{"compound": "Mn2CoMg", "space_group": "F-43m", "system": "on the lattice of Mn2CoAl", "method": "PBEsol", "remark": "doubtful", "theoretical band gap [eV]": 0.00}
{"compound": "Pd8Ni3Pt", "space_group": "P1", "system": "+0.8% uniaxial strain along [100]", "method": "PET-OMat-S (machine-learned potential)", "volume [Å³ per atom]": 14.4}
{"compound": "CaGe2P2", "space_group": "R-3m", "method": "rev-vdW-DF2", "density of states within about 0.2 eV of the Fermi level [states/eV per atom]": 0.073}
{"compound": "Nb-Co-Al compound Nb3Co2Al3", "space_group": "P-62m, hexagonal", "method": "LDA", "density of states within about 0.2 eV of the Fermi level [states/eV per atom]": 1.060, "largest spin moment on one atom [μB]": 0.000}
{"compound": "AuAlSe2", "space_group": "R3m", "method": "PBEsol", "formation energy [eV per atom]": -0.32}
{"compound": "molybdenum copper selenide (MoCu3Se4)", "space_group": "P-43m, cubic", "method": "r²SCAN", "formation energy [eV per atom]": -0.34}
{"compound": "GaAl4Sb2As3", "space_group": "I-4m2", "method": "MACE-MPA-0 (machine-learned potential)", "bulk modulus [GPa]": 65}
{"compound": "zirconium nickel germanide (Zr3Ni4Ge4)", "space_group": "Immm, orthorhombic", "method": "SevenNet-l3i5 (machine-learned potential)", "volume [Å³ per atom]": 15.3}
{"compound": "Nb3InN", "space_group": "Cmcm", "method": "r²SCAN", "density [g/cm³]": 8.444, "mean distance to the nearest neighbour [Å]": 2.298, "lattice constant a [Å]": 3.178, "lattice constant b [Å]": 11.43, "lattice constant c [Å]": 8.826, "mean distance from the In site to its 8 nearest neighbours [Å]": 2.920}
{"compound": "B2 MgY", "expt.": "formation enthalpy -25.2 kJ/mol (powder)", "method": "RPA@r2SCAN", "formation energy [eV per atom]": -0.17}
{"compound": "Y2PdGe6", "space_group": "Amm2", "method": "r²SCAN", "formation energy [eV per atom]": -0.54}
{"compound": "TaNbTe4", "space_group": "R3m", "method": "LDA", "volume [Å³ per atom]": 24.9}
{"compound": "ScTi3Bi2P2", "space_group": "P-6m2", "system": "P3m1 order with 28% unlike pairs", "method": "PBEsol", "remark": "doubtful: a label or description may not fit the structure that was computed", "density of states within about 0.4 eV of the Fermi level [states/eV per atom]": 0.641, "energy relative to the P3m1 order with 24% unlike pairs [meV/atom]": -0.276}
{"compound": "rubidium barium phosphide (RbBaP)", "space_group": "F-43m, cubic", "method": "LDA", "lowest optical phonon at the zone centre (negative if imaginary) [cm⁻¹]": 87.92}
{"compound": "Mo3VSe3Te5", "space_group": "P3m1, trigonal", "system": "P = 6 GPa", "method": "rev-vdW-DF2", "magnetic moment [μB per atom]": 0.07}
{"compound": "V-Fe-Co-Rh compound VFeCoRh", "space_group": "Pmmm, orthorhombic", "method": "PBEsol", "density [g/cm³]": 9.624, "mean distance to the nearest neighbour [Å]": 2.535, "lattice constant a [Å]": 3.577, "lattice constant b [Å]": 3.594, "lattice constant c [Å]": 3.606, "mean distance from the Rh site to its 12 nearest neighbours [Å]": 2.540}